Computed values

With hybrid DFT (HSE06), we obtain for AlSi₂C₂N (P3m1) a calculated band gap of 2.44 eV.
With DFT (r2SCAN), we obtain for Ba₄SrLa₃Zn₃TaO₁₅ (P6₃mc) a volume of 15.7 Å³ per atom.
Calculations on Cu₂HgSnSe₄ (P4̄m2) with r²SCAN+rVV10 yield a formation energy of -0.23 eV per atom.
Calculations on BONH₂(011) (P2₁/m) with r²SCAN+rVV10 yield a surface energy of 0.12 J/m².
With DFT (r2SCAN), we obtain for Ag₂GaAlO₄ (P3̄m1) a density of 6.79 g/cm³, an energy above competing phases of 9 meV/atom and a cohesive energy of 4.72 eV/atom.
Calculations on Na₂Ca₂N (R3̄m) with r²SCAN+rVV10 yield a formation energy of -0.55 eV per atom.
Calculations on Bi₂O₃ (R3̄c) with hybrid DFT (HSE06) yield a calculated least direct gap of 3.83 eV, a calculated band gap with spin-orbit coupling of 3.14 eV, a density of 9.47 g/cm³ and an energy above competing phases of 61 meV/atom. When Bi2O3 (bismite, P21/c) is measured, the density is 9200 kg/m³ (298 K). When Bi2O3 (phase not stated) is measured, the band gap is 2.8 eV (n-type electrode). When Bi2O3 (β, tetragonal, P-421c) is measured, the band gap is 2.58 eV.
Calculations on AgCrVO₃F₃ (P2₁2₁2₁) (temperature: 300) with Boltzmann equation in PET-OMat, on a structure that the potential relaxed and DFT didn't yield a mean lattice thermal conductivity at 300 K by the Boltzmann equation in a learned potential of 0.99 W/(m K), a lattice thermal conductivity in its best direction at 300 K by the Boltzmann equation in a learned potential of 1.12 W/(m K), a lattice thermal conductivity in its worst direction at 300 K by the Boltzmann equation in a learned potential of 0.85 W/(m K), a ratio of the best direction's lattice thermal conductivity to the worst's at 300 K by the Boltzmann equation in a learned potential of 1.32, a mean lattice thermal conductivity with one isotope of each element at 300 K by the Boltzmann equation in a learned potential of 0.99 W/(m K) and a mean width of the phonons, as a share of their frequency, at 300 K by the Boltzmann equation in a learned potential of 5.55 %.
Calculations on LaSbSiO₆ (P6̄c2) (temperature: 300) with Boltzmann equation in r²SCAN yield a mean lattice thermal conductivity at 300 K by the Boltzmann equation in r2SCAN of 12.61 W/(m K), a lattice thermal conductivity in r2SCAN at 300 K in the worst direction of 12.2 W/(m K), a ratio of the best direction's lattice thermal conductivity to the worst's at 300 K by the Boltzmann equation in r2SCAN of 1.05, a mean width of the phonons, as a share of their frequency, at 300 K by the Boltzmann equation in r2SCAN of 0.92 % and a share of the lattice thermal conductivity that is tunnelling between modes at 300 K by the Boltzmann equation in r2SCAN of 1.81 %.
With DFT-PBEsol, we obtain for LiCa2Ni3H9 (P-3m1) a density of 3.82 g/cm³, an energy above competing phases of -8 meV/atom and a states at Fermi level of 0.17 per eV per atom.
Calculations on Ca2Te5Cl2 (Cmcm) with DFT (r2SCAN) yield a contrast of the reflectance between polarisations at 633 nm of 75 points.
Calculations on GaSi4C4N (R3m) with HSEsol yield a formation energy of -0.39 eV per atom.
Calculations on Pb₄Hf₃TiO₁₂ (Pc) with MPB, on r²SCAN with the gap of HSE06 yield a least pitch of two waveguides at 532 nm of 653 nm.
Calculations on ZnIn₂SnP₄ (I4̄) with r²SCAN+rVV10 yield a volume of 23.9 Å³ per atom.
With Boltzmann equation in r²SCAN, we obtain for Cs₂SnF₆ (P3̄m1) (temperature: 300) a mean lattice thermal conductivity in r2SCAN at 300 K of 0.90 W/(m K), a lattice thermal conductivity in its worst direction at 300 K by the Boltzmann equation in r2SCAN of 0.68 W/(m K), a ratio of the best direction's lattice thermal conductivity to the worst's at 300 K by the Boltzmann equation in r2SCAN of 1.47, a mean width of the phonons, as a share of their frequency, at 300 K by the Boltzmann equation in r2SCAN of 7.79 % and a share of the lattice thermal conductivity that is tunnelling between modes at 300 K by the Boltzmann equation in r2SCAN of 19.11 %.
With DFT (r2SCAN), we obtain for Pr₂ZnSb₄ (P4̄m2) a density of 7.02 g/cm³, an energy above competing phases of -4 meV/atom and a states at Fermi level of 0.36 per eV per atom.
Calculations on AlAsTe (Pnma) with r²SCAN+rVV10 yield a bulk modulus of 22 GPa.
Calculations on KNaMg₂H₂F₄ (Cmmm) with r²SCAN+rVV10 yield a bulk modulus of 59 GPa.
Calculations on CsBi₃Ge₂As₆O₂₄ (P3̄) with hybrid DFT (HSE06) yield a calculated least direct gap of 4.63 eV.
Calculations on infinite-layer CaCuO₂ (start: r²SCAN) with G₀W₀@r²SCAN yield a band gap by G0W0 from r2SCAN of 1.68 eV, a least direct gap within one spin by G0W0 from r2SCAN of 2.48 eV, a splitting of the conduction edge between the spins by G0W0 from r2SCAN of 0.00 eV and a splitting of the valence edge between the spins by G0W0 from r2SCAN of 0.00 eV. Measurements on CaCuO2 (P4/mmm) find a band gap of 1.5 eV.
Calculations on Cd2GaSbS2 (Cmc21) (bands: hse06, direction: fastest, kelvin: 300, field: 100, length: 50) with ensemble Monte Carlo (on r²SCAN's valleys corrected by HSE06) yield a maximum drift velocity of electrons of 2.08 10⁷ cm/s, a field at which electrons reach 90% of their maximum velocity of 18 kV/cm, a field at the electrons' peak velocity of 24 kV/cm, a fall of the electrons' velocity between the field of its maximum and twice that field of 38 %, a drift velocity of electrons at 100 kV/cm of 0.76 10⁷ cm/s and a mean energy of electrons at 100 kV/cm of 0.952 eV.
With DFT-PBEsol, we obtain for the (112) surface of Ni3ZnAlGe5 (Immm) (no spin) a work function of 4.39 eV.
Calculations on Hg₂AsI (I4̄2d) with HSE06+D3 yield a volume of 33.0 Å³ per atom.
Calculations on chalcopyrite CuInTe₂ with hybrid DFT (HSE06) yield a calculated least direct gap of 0.97 eV. When it is measured, the band gap is 0.95 eV.